| compound | space group | case | functional | remark | result | expt. |
|---|---|---|---|---|---|---|
| In2SeS | P-3m1 | -3% biaxial strain in the (0001) plane | HSE06 hybrid DFT | - | calculated E_g 1.8 eV | - |
| 4H-silicon carbide | - | +4.5% biaxial strain in the (0001) plane | Vashishta (force field) | - | cell volume per atom 11 Å3/atom | unstrained SiC (R3m): volume = 10.33 Å³/atom (diffraction) |
| PZO | Amm2 | - | r2SCAN meta-GGA | - | cell volume per atom 15 Å3/atom | volume = 14.36 Å³/atom (diffraction) |
| Li₄Cd₂CS₂ | P4/mmm | - | DFT-LDA | doubtful: it includes the strain energy of another functional's geometry | formation energy -0.3 eV atom⁻¹ | - |
| Ba2TiSnO6 | P4/mmm | +2.4% uniaxial strain along [001] | PW91 | - | CBM effective mass 0.28 m_0 | - |
| GST124 | R3m | - | r²SCAN+rVV10 | - | calculated E_g 0.2 eV | - |
| WSSe | - | sheet | GLLB-SC | - | CBM effective mass 0.30 m_0 | - |
| Na8Ti3SnO12 | C2 | at 4 GPa | HSE03 | - | calculated E_g 4.5 eV | - |
| L21 Co₂MnSb | - | - | MACE-MPA-0 (machine-learned potential) | - | bulk modulus B 165 GPa | - |
| cadmium sulphide | P6₃mc | +2.4% shear strain between [11-20] and [1-100] | DFT-LDA | - | CBM effective mass 0.08 m_0 | unstrained CdS (phase not stated): electron mass = 0.204 m_e (300 K, zincblende and wurtzite not distinguished) |
| half-Heusler ScNiBi | - | - | GGA-PBEsol | - | density 8.855 g/cm³; average nearest-neighbor distance ⟨d_NN⟩ 2.670 angstrom; unit-cell parameter a 6.167 angstrom; mean bond length between the Sc site and its 4 nearest neighbours 2.670 angstrom | a = 6.19 Å (half-Heusler (MgAgAs type), single crystal, X-ray diffraction) |
| SrAl₂ZrO₆ | I4̄2m | at 5 GPa | MACE-MPA-0 (machine-learned potential) | - | cell volume per atom 10 Å3/atom | - |
| ordered ZnTe₀.₇₅Se₀.₂₅ | P4̄3m | - | GGA-PBEsol | without LO-TO splitting | highest phonon wavenumber at q = 0 (without LO–TO splitting) 190 cm^-1 | - |
| potassium tritelluride | Pnma | - | GGA-PBE | doubtful: it includes the strain energy of another functional's geometry | formation energy -0.7 eV atom⁻¹ | - |
| InTe | - | sheet, -2% biaxial strain in its plane | GGA-PBE | - | CBM depth below vacuum 3.9 eV | - |
| LiPdGaF₆ | P3̄1c | +1% biaxial strain in the (0001) plane | PET-OMat-S (machine-learned potential) | - | E_strained − E_unstrained 0.759 meV/atom; mean in-plane normal stress in the tension-positive convention 1.013 GPa | - |
| SmMn₂AlAs | I4mm | - | r2SCAN meta-GGA | - | density of electronic states g(E) within roughly 0.2 eV on either side of the Fermi level 1.411 states/eV per atom; spin polarisation in the vicinity of the Fermi level 36.07 %; largest atomic spin magnetic moment 5.228 Bohr magnetons | - |
| LaYAl₂O₆ | I4̄2m | +3% biaxial strain in the (001) plane, other dimensions held | SevenNet-0 (machine-learned potential) | - | E_strained − E_unstrained 22.15 meV/atom; mean in-plane normal stress in the tension-positive convention 10.25 GPa | - |
| RbAg₄In₆ | P6̄m2 | - | r2SCAN meta-GGA | - | cell volume per atom 24 Å3/atom | - |
| monoclinic indium monoselenide | - | - | PET-OMAD-S+D3(BJ) (machine-learned potential) | - | G_H 19.61 GPa; Young's modulus (Voigt–Reuss–Hill average) 51.84 GPa; energy difference ΔE with respect to the P6̄m2 phase -32.23 meV/atom | - |
| B3 aluminium phosphide | - | - | PBE0 | - | calculated E_g 3.1 eV | band gap = 2.45 eV (300 K, indirect absorption edge) |
| PbSi₄C₅ | R3m | - | SevenNet-l3i5 (machine-learned potential) | - | G_H 97.54 GPa; Young's modulus (Voigt–Reuss–Hill average) 250.3 GPa; elastic tensor component C11 340.6 GPa; elastic tensor component C12 136.7 GPa; elastic tensor component C13 105.3 GPa; elastic tensor component C33 356.9 GPa | - |
| MgSnO₂ | P3m1 | - | DFT-LDA | - | calculated E_g 0.0 eV | - |
| BeZnS₂ | P3m1 | -1.5% biaxial strain in the (0001) plane | GW (G₀W₀@PBE) | - | calculated E_g (direct) 4.352 eV | - |